Calculated properties

Experiment gives K2SnAs2S6 (P-3) a band gap of 1.89 eV (powder, diffuse reflectance).
Task: estimate the DD-r2SCANH with spin-orbit coupling result for K2SnAs2S6 (P-3).
Answer: computed band gap 2.41 eV

Task: estimate the r2SCAN result for VCo (Fd-3m).
Answer: bulk modulus 193 GPa

Q: What does r2SCAN give for manganese tetraboride (MnB4) (Pnnm)?
A: The shear modulus is 264 GPa and the Young's modulus is 602 GPa.

Q: What does r2SCAN+rVV10 give for the SbSiSe (001) surface (Pnna)?
A: The surface energy is 0.14 J/m².

Task: estimate the vdW-DF3-opt2 result for Ta3Te2 (I4/mmm).
Answer: net magnetic moment 0.00 μB per atom

Task: estimate the r2SCAN+rVV10 result for Mg4Al3 (P6/mmm).
Answer: computed band gap 0.00 eV

Experimentally, MnSe (cubic, Fm-3m) has a density of 5.45 g/cm³ (298 K). Experimentally, MnSe (α, Fm-3m) has a cohesive energy of 697.9 kJ/mol (0 K, mass spectrometry).
Q: What does r2SCAN give for wurtzite manganese selenide?
A: The density is 4.45 g/cm³, the energy above competing phases is -202 meV/atom and the cohesive energy is 3.82 eV/atom.

Task: estimate the r2SCAN+rVV10 result for 2H-molybdenum diselenide.
Answer: lattice thermal conductivity in r2SCAN with dispersion forces at 300 K in the best direction 49.1 W/(m K)